First-principles data

With r2SCAN, we obtain for C6H5N3 [P21/c] a magnetic moment of 0.00 μB per atom.
With the RPA on formation and cohesion (on r2SCAN's orbitals), we obtain for Ti4Os3Be [Im-3m] (remark: from hcp Ti) a formation energy by the RPA of -0.57 eV per atom.
Calculations on the (110) surface of MnCuAl2 [P4/mmm] with r2SCAN yield a work function of 4.54 eV.
Calculations on trigonal Zn<sub>3</sub>MnS<sub>4</sub> [P3m1, no. 156] with r2SCAN yield a shear modulus of 30 GPa and a Young's modulus of 78 GPa.
With r2SCAN, we obtain for monoclinic Sr<sub>2</sub>P<sub>2</sub>Se<sub>6</sub> [P2<sub>1</sub>/c, no. 14] a volume of 27.4 Å³ per atom. Measurements on it find a volume of 26.68 Å³/atom (diffraction).
With r2SCAN+DMFT at 300 K, we obtain for LiMn4N4 [I4/m] (double counting: following, bands: r2scan, kelvin: 300) a magnetic ions' share of the states at the poorer edge of the gap by DMFT, taken as 0 if there is no gap or a wide band sets it of 0.00 %.
With PBEsol+DMFT at 600 K with a fixed double counting, we obtain for orthorhombic VMn<sub>2</sub>B<sub>4</sub> [Immm, no. 71] a magnetic ions' share of the states at the poorer edge of the gap by DMFT, taken as 0 if there is no gap or a wide band sets it of 0.00 %.
Calculations on MoMn3B4 [Pm] with r2SCAN yield a bulk modulus of 243 GPa.